{"compound": "Pb16Ti7SiO32", "space_group": "No. 8", "system": "pH: 7", "method": "a Pourbaix diagram (r²SCAN, with tabulated energies of ions and oxides)", "thermodynamic driving force for aqueous decomposition at pH 7 and a potential of 1.23 V [eV per atom]": 0.15, "dissolved plus gaseous atom fraction on an O- and H-free basis (pH = 7, E = 1.23 V) [%]": 4, "volume ratio of oxygen-containing solid products to the parent phase at pH 7 and 1.23 V": 0.9}
{"compound": "TlCu4Se3", "space_group": "No. 123", "system": "(102) facet", "method": "GGA-PBEsol", "surface formation energy [J/m^2]": 0.27}